galena (lead sulfide) in Fm-3m / DFT (PBEsol) / mean atomic volume: 25.7 Å3/atom; vs lab value: volume = 25.98 Å³/atom (200 K, diffraction)